DFT results

Compound; Symmetry; System; Functional; Remark; Result; experiment
Ru6Ta5MoNi4; Fmm2; -; N12; -; DOS within ~0.4 eV of EF 1.048 states/eV per atom; -
tetragonal Cu2GdO4; I4_1/a; neutral interstitial H, 28-atom cell, from the pure elements; DFT (PBEsol); -; defect formation enthalpy ΔHf 0.0 eV; -
orthorhombic CoFeNi3; Cmcm; (010) surface plane, 17.3 Å film; DFT (PBEsol); -; E_surf 2.8 J m-2; -
monoclinic Mg3Pb4Se7; C2/m; neutral Mg vacancy defect (site 1 of 2), 42-atom cell, from the pure elements; GAM; doubtful: it includes the strain energy of another functional's geometry; defect formation enthalpy ΔHf 1.8 eV; -
SrRh2Ga2; P4/nmm; (100) surface, 6.5 Å film; r2SCAN meta-GGA; -; "average nearest-neighbor distance 2.580 Å; height difference between the highest and lowest nuclei in the film 4.373 Å; shortest interatomic distance d_min 2.418 Å"; -
orthorhombic BaCu2Si; Pmmn; neutral Si self-interstitial, 32-atom cell, from the pure elements; r2SCAN meta-GGA; -; defect formation enthalpy ΔHf 1.2 eV; -
tetragonal ordered ZnS0.25Se0.25Te0.5; I-42m; -; PET-MAD-S 1.6 (machine-learned potential); -; B0 55 GPa; -
tetragonal AgCu5Zn4; P4/mmm; (101) surface plane, 8.6 Å film; HSE06 hybrid DFT; doubtful: it includes the strain energy of another functional's geometry; E_surf 1.3 J m-2; -
orthorhombic AuBaS3Sc; Cmcm; (110) surface plane, 11.3 Å film; HISS; -; calculated direct gap Eg,dir 2.860 eV; -
PtAg3; Pm-3m; Lu substituting for Pt, 1 in 8; r2SCAN meta-GGA; -; "a 4.078 Å; mean dopant–neighbour distance over the 12 closest atoms 2.936 Å; relative variation of the volume per atom 1.768 %"; -
MnAu4Al2; I4/mmm; Mg substituting for Mn, 1 in 4; HSE06 hybrid DFT; doubtful: it relaxed to a cell whose proportions differ from the given one's by over 8%; "DOS within ~0.4 eV of EF 0.293 states/eV per atom; spin polarization around the Fermi energy -0.88 %; total spin magnetic moment of the cell 4.815 μ_B; maximum local spin moment 4.433 μ_B"; -
orthorhombic AgS3Ta; Cmcm; substitutional Au on the Ag site, 1 in 6; r2SCAN meta-GGA; doubtful: the average over energy may be far from the value at the Fermi level itself, and can even change the other way; DOS within ~0.4 eV of EF 0.037 states/eV per atom; -
trigonal Cu7Pt4Rh; P-3m1; substitutional Au on the Cu site (site 4 of 4), 3.57% Au; HSE06 hybrid DFT; -; DOS within ~0.4 eV of EF 0.378 states/eV per atom; -
monoclinic CuF3; C2/m; freestanding sheet, 2 layers; HSE06+D3; -; maximum local spin moment 1.190 μ_B; -
Al6C3N2; R-3m; Fe substituting for Al (next to 3 C), 1 in 24; DFT-LDA; doubtful: it includes the strain energy of another functional's geometry; substitution energy 2.3 eV; -
monoclinic HgMg2Sn3Te8Zn2; C2; -; DFT (PBEsol); -; "average bond length from Hg to its 4 closest atoms 2.854 Å; average bond length from Sn to its 4 closest atoms 3.055 Å"; -
rhombohedral Al3Ga3InP7; R3m; neutral Ga vacancy defect (site 2 of 3), 42-atom cell; HSE06 hybrid DFT; doubtful: the run may have ended in a false, metastable or unconverged electronic or spin state; "calculated largest energy gap near the Fermi level 0.879 eV; calculated energy gap between occupied and unoccupied states 0.000 eV; total spin magnetic moment of the cell 0.496 μ_B; maximum local spin moment 0.312 μ_B"; -
tetragonal Ag2AuIn; I4/mmm; neutral Au vacancy defect, 36-atom cell; HSE06 hybrid DFT; -; DOS within ~0.4 eV of EF 0.261 states/eV per atom; -
tetragonal ordered W0.375Mo0.625; P4mm; substitutional Pb on the Mo site (site 2 of 4), 1 in 20; r²SCAN+rVV10; -; DOS within ~0.4 eV of EF 0.498 states/eV per atom; -
rhombohedral ScSe3Si; R-3; freestanding sheet, 1 layer; rVV10; -; effective mass of electrons 0.65 mₑ; -
wurtzite CdTe; -; -; DFT-LDA; -; "calculated largest energy gap near the Fermi level 0.518 eV; calculated energy gap between occupied and unoccupied states 0.518 eV"; CdTe (P63mc): band gap 1.47 eV (film, UV-Vis absorption)
monoclinic Rh2Y2Zn; C2/c; (100) surface plane, 14.3 Å film; HSE06 hybrid DFT; -; DOS within ~0.2 eV of EF 0.422 states/eV per atom; -
SrCa2Au3; P4/mmm; -; MACE-MPA-0 (machine-learned potential); -; heat of formation -0.8 eV atom⁻¹; -
hexagonal C2GaSeTi4; P-6m2; (11-20) surface plane, 7.8 Å film; r2SCAN meta-GGA; -; E_surf 2.1 J m-2; -